{"formula": "orthorhombic Mg4 O5 Zn1", "sg": "Immm", "case": "biaxially strained by -2% in the (010) plane", "xc": "DFT (r2SCAN)", "largest O–ligand distance in the first coordination shell [Å]": 2.137, "lattice strain perpendicular to the (010) planes [%]": 1.500}
{"formula": "monoclinic Hf1 Te4 Ti1", "sg": "P2/m", "xc": "r2SCAN+D3(BJ)", "shortest Ti–neighbor distance in the first coordination shell [Å]": 2.786, "largest Ti–ligand distance in the first coordination shell [Å]": 2.798}
{"formula": "tetragonal Ag1 Co2 Y1", "sg": "P4/mmm", "xc": "hybrid DFT (HSE06)", "calculated E_g [eV]": 0.00}
{"formula": "trigonal Sn1 Te4 Ti1", "sg": "P3m1", "case": "in the ZrSnTe4 lattice", "xc": "r2SCAN+D3(BJ)", "lowest q = 0 optical phonon frequency ν_opt (minus sign if imaginary) [cm⁻¹]": 13.43}
{"formula": "cubic Cu1 Ni1 Te1", "sg": "F-43m", "case": "biaxially strained by -2% in the (001) plane", "xc": "DFT (r2SCAN)", "lowest q = 0 optical phonon frequency ν_opt (minus sign if imaginary) [cm⁻¹]": 105.9}
{"formula": "α-TiPt", "xc": "vdW-DF3-opt1", "average DOS within approximately ±0.2 eV of the Fermi level [states/eV per atom]": 1.002, "average band velocity magnitude at E_F [10⁵ m/s]": 3.407}
{"formula": "trigonal Bi2 Mg2 Sr1", "sg": "P-3m1", "xc": "DFT (r2SCAN)", "lowest q = 0 optical phonon frequency ν_opt (minus sign if imaginary) [cm⁻¹]": 56.36}
{"formula": "trigonal Ni2 P2 Sc1", "sg": "P-3m1", "xc": "DFT (LDA)", "cell volume per atom [Å^3/atom]": 13.7}
{"formula": "tetragonal Mo2 Nb3 Ru1", "sg": "P4/mmm", "xc": "DFT-PBEsol", "in-plane ρλ product [10⁻¹⁶ Ω m²]": 7.339, "c-axis resistivity scaling figure of merit (ρ_0λ) [10⁻¹⁶ Ω m²]": 10.13, "Voigt-Reuss-Hill Poisson ratio ν_VRH": 0.348, "longitudinal sound speed in the polycrystalline material [km s⁻¹]": 5.944, "polycrystalline shear wave velocity [km s⁻¹]": 2.869, "Debye temperature derived from elastic moduli [K]": 380.7}
{"formula": "rhombohedral Ca1 O3 Sn1", "sg": "R-3", "xc": "DFT-PBEsol", "cell volume per atom [Å^3/atom]": 13.3, "observed": "volume 13.29 Å³/atom (diffraction)"}
{"formula": "perovskite KTaO3", "case": "biaxially strained by +0.75% in the (110) plane", "xc": "PET-MAD-S 1.6 (machine-learned potential)", "elastic strain energy [meV atom⁻¹]": 1.624, "average in-plane normal stress (+ tensile, − compressive) [GPa]": 2.695}
{"formula": "rhombohedral As2 Bi3 Ga2 In3", "sg": "R3m", "xc": "SevenNet-0 (machine-learned potential)", "formation energy per atom [eV atom⁻¹]": -0.07}
{"formula": "tetragonal SiS2", "sg": "I-42d", "xc": "PET-OMAD-S (machine-learned potential)", "incompressibility [GPa]": 24}
{"formula": "ScSi2NbO8", "sg": "I-4m2", "xc": "DFT-PBEsol", "static refractive index n(0) averaged over directions": 2.169, "refractive index difference n_e − n_o": 0.065}
{"formula": "tetragonal Ag1 Al2 Cu1 Te4", "sg": "I-4", "case": "+3% (100) biaxial strain, out-of-plane dimension fixed", "xc": "DFT (r2SCAN)", "elastic strain energy [meV atom⁻¹]": 17.09, "average in-plane normal stress (+ tensile, − compressive) [GPa]": 2.939}
{"formula": "hcp Ba", "sg": "P63/mmc", "xc": "DFT-PBEsol", "remark": "without LO-TO splitting", "highest-frequency Γ mode without LO–TO splitting [cm⁻¹]": 75}